Rb2ScInBr6 (R-3)
functional: optPBE-vdW
average volume per atom: 37 Å³/atom

TiNbWAl₉ (Fmm2, orthorhombic)
functional: PET-OMAD-S (machine-learned potential)
average volume per atom: 15 Å³/atom

TiRu2RhAl2 (Cmmm), -1.2% uniaxial strain along [010]
functional: PBEsol
average volume per atom: 13 Å³/atom

RbLiCdF₆ (P312, trigonal)
functional: PBEsol
average volume per atom: 17 Å³/atom

PdCu₃ (Cmcm, orthorhombic)
functional: r²SCAN+SOC
average volume per atom: 12 Å³/atom
experiment: PdCu3 (P4/mmm): volume 12.50 Å³/atom (diffraction)

HfZr₂Ru₃ (P4/mmm, tetragonal), -1.5% uniaxial strain along [001]
functional: r²SCAN
average volume per atom: 17 Å³/atom

KRb₂Cu₃AsP (R3m, rhombohedral)
functional: HISS
average volume per atom: 27 Å³/atom

2H β-CuCNS, +1% biaxial strain in the (10-10) plane
functional: MACE-MPA-0 (machine-learned potential)
average volume per atom: 18 Å³/atom
experiment: unstrained CuCNS (Pbca): volume 16.53 Å³/atom (diffraction)

Cu2CdSnSSe3 (Cm)
functional: PBEsol
average volume per atom: 23 Å³/atom

NdRhIn₂ (Cmcm, orthorhombic)
functional: PBEsol
average volume per atom: 22 Å³/atom

CaZnO₂ (R3̄m, rhombohedral)
functional: SevenNet-l3i5 (machine-learned potential)
average volume per atom: 17 Å³/atom

Ti3NbC2N2 (Cmmm)
functional: GFN1-xTB (tight binding)
average volume per atom: 9 Å³/atom

Ba₂GaTaO₆ (Fm3̄m, cubic)
functional: LDA
average volume per atom: 13 Å³/atom

α-Sn (Fd-3m), -1.2% biaxial strain in the (001) plane
functional: LDA
average volume per atom: 34 Å³/atom
experiment: unstrained Sn (Fd-3m): volume 34.19 Å³/atom (diffraction)

NaScIn₂Cl₆ (R3, rhombohedral)
functional: PET-MAD-S 1.6 (machine-learned potential)
average volume per atom: 28 Å³/atom

Al₂Ga₂N₂PAs (Fmm2, orthorhombic)
functional: SevenNet-l3i5 (machine-learned potential)
average volume per atom: 16 Å³/atom